Within B3LYP, Cd2AsCl (P3m1, no. 156) (biaxial ε_∥ = -1%, (0001) plane) is found to have a computed band gap of 0.00 eV.

Within PBE+D3(BJ), W3NbS3Se5 (Cm, no. 8) (uniaxially strained by -1.5% along [001]) (remark: doubtful) is found to have a mean density of states in a window of roughly ±0.4 eV centred on E_F of 0.270 states/eV per atom.

A 2D sheet of BiSbSeTe2 was studied in HSE06@PBE, where its computed band gap equals 1.14 eV.

Within HSE, cubic PTO is found to have a computed band gap of 2.75 eV.

Within PBE+D3(BJ), Te (tellurium) (Pm-3m, no. 221) is found to have a crystallographic density D_x of 6.758 g/cm3, an avg. NN distance r_NN of 3.153 Å, an a-axis length of 3.153 Å and a d_min(Te–any atom) of 3.153 Å. In experiments on Te (A8, P3121), the density is 6.23 g/cm³ (X-ray).

Within rev-vdW-DF2, NbTiPb2O6 (Pmm2, no. 25) is found to have an atomic volume of 12.9 Å³/atom.

Within GGA-PBEsol, MnFeNi2 (Pmmm) (+0.75% biaxial strain in the (010) plane) is found to have an atomic volume of 10.9 Å³/atom.

MoVTi2N4 (Cm, no. 8) (biaxial ε_∥ = +1.2%, (010) plane) was studied in LDA, where its computed band gap equals 0.00 eV.

Within GFN1-xTB (tight binding), ReMo3Se8 (Pmm2, no. 25) (remark: doubtful: it relaxed to a cell whose proportions differ from the given one's by over 8%) is found to have a lowest zone-centre optic mode frequency (negative when imaginary) of 12.16 cm^-1.

CoZrHfP (P21/m, no. 11) was studied in GGA-PBEsol, where its mean density of states in a window of roughly ±0.2 eV centred on E_F equals 0.779 states/eV per atom.

Zn4Mn3Fe (P4/mmm, no. 123) was studied in r²SCAN, where its mean density of states in a window of roughly ±0.2 eV centred on E_F equals 0.570 states/eV per atom, its near-E_F spin polarization equals -54.82 % and its largest on-site spin moment equals 3.400 Bohr magnetons.

bismuth-I was studied in BLYP (remark: doubtful: it relaxed to a cell whose proportions differ from the given one's by over 8%), where its lowest zone-centre optic mode frequency (negative when imaginary) equals 90.31 cm^-1.

Within GGA-PBE, Mn3Co6Ga2Ge (P-3m1) (-4.5% uniaxial strain along [11-20], other dimensions held) (remark: doubtful) is found to have a mean density of states in a window of roughly ±0.4 eV centred on E_F of 0.495 states/eV per atom, a near-E_F spin polarization of 68.67 % and an energy relative to the unstrained structure of 28.99 meV/atom.

ordered Ta0.75Nb0.25 (Fm-3m, no. 225) was studied in GGA-PBE, where its K_0 equals 197 GPa.

Within GGA-PBEsol, Sc2AgAu (Fm-3m, no. 225) is found to have an atomic volume of 19.0 Å³/atom.

AlInGa6N8 (P-42m, no. 111) (biaxial ε_∥ = -1%, (001) plane) was studied in GGA-PBEsol, where its atomic volume equals 11.6 Å³/atom.

Within PET-OMat-S (machine-learned potential), cubic cesium lead tribromide is found to have an atomic volume of 43.3 Å³/atom. In the lab, it shows a volume of 40.45 Å³/atom (diffraction).

Within LDA, C11b niobium disilicide is found to have an atomic volume of 14.3 Å³/atom. When NbSi2 (P6222) is measured, the volume is 14.60 Å³/atom (diffraction).

Within r²SCAN, Y3Pd4 (R-3) (+4.5% uniaxial strain along [0001], other dimensions held) is found to have a computed band gap of 0.00 eV.

CdCsI2Br (Pmmm, no. 47) (uniaxially strained by +1.2% along [010]) was studied in GGA-PBEsol, where its longest Cs bond length in the first coordination shell equals 4.830 Å and its mean transverse normal strain equals -0.322 %.

Within GGA-PBEsol, FeCsS2 (Immm, no. 71) (biaxial ε_∥ = -3%, (001) plane) is found to have a magnetic moment of 0.00 Bohr magnetons per atom.

Within GGA-PBE, CuBiS2 (Pnma) (+3% uniaxial strain along [100], other dimensions held) is found to have an avg. NN distance r_NN of 2.409 Å, a shortest Bi–X distance (X in the first shell) of 2.618 Å and a longest Bi bond length in the first coordination shell of 2.717 Å.

Within r²SCAN, BiAsCr2O6 (R3, no. 146) is found to have a computed band gap of 0.96 eV.

Within GGA-PBEsol, Sr2TiReO6 (Fm-3m) is found to have an atomic volume of 11.9 Å³/atom.